With PET-MAD-S 1.6 (machine-learned potential), we obtain for BaSr3Co2Pd2N2 (Fmmm) (under biaxial strain of +1% in the (010) plane) (remark: without LO-TO splitting) a top zone-centre optical mode of 800 1/cm.
With HSE06+D3(BJ), we obtain for 1T-PdSe2 (P-3m1) (at 4 GPa) (remark: without LO-TO splitting) a top zone-centre optical mode of 256 1/cm. In the lab, PdSe2 (orthorhombic puckered pentagonal layered, Pbca) at ambient pressure shows a highest zone-centre phonon of 271.5 cm⁻¹ (300 K, Raman).
Calculations on PtAu (Pm-3m) with DFT-r2SCAN (remark: without LO-TO splitting) yield a top zone-centre optical mode of 151 1/cm.
With DFT-r2SCAN, we obtain for BaMgS2O8 (R-3) ((10-10) plane strained biaxially by +2.4%, remaining dimensions unchanged) (remark: without LO-TO splitting) a top zone-centre optical mode of 1155 1/cm.
Calculations on CuTaO3 (R-3) with MACE-MPA-0 (machine-learned potential) (remark: without LO-TO splitting) yield a top zone-centre optical mode of 700 1/cm.
Calculations on CsMg4PAs2 (P4/mmm) with optPBE-vdW (remark: without LO-TO splitting) yield a top zone-centre optical mode of 315 1/cm.
Calculations on MnLi5 (Cmmm) (at the lattice parameters of MnPt5) with DFT-PBEsol (remark: without LO-TO splitting) yield a top zone-centre optical mode of 464 1/cm.
With r2SCAN+rVV10, we obtain for graphite (C) (P63/mmc) (-1% uniaxial strain along [1-100]) (remark: without LO-TO splitting) a top zone-centre optical mode of 1647 1/cm. Experimentally, unstrained C (hexagonal graphite, P63/mmc) has a highest zone-centre phonon of 1588 cm⁻¹ (infrared spectroscopy).
With DFT-PBEsol, we obtain for CsCl2 (C2/m) (remark: without LO-TO splitting) a top zone-centre optical mode of 346 1/cm.
With BLYP, we obtain for MgZrZn (P4/nmm) (remark: without LO-TO splitting) a top zone-centre optical mode of 235 1/cm.
Calculations on K2MgGeO4 (I-4) with DFT-PBEsol (remark: without LO-TO splitting) yield a top zone-centre optical mode of 762 1/cm.
Calculations on Sr4Te3 (R-3m) (under uniaxial strain of -1% in the [11-20] direction) with PET-MAD-S 1.6 (machine-learned potential) (remark: without LO-TO splitting) yield a top zone-centre optical mode of 160 1/cm.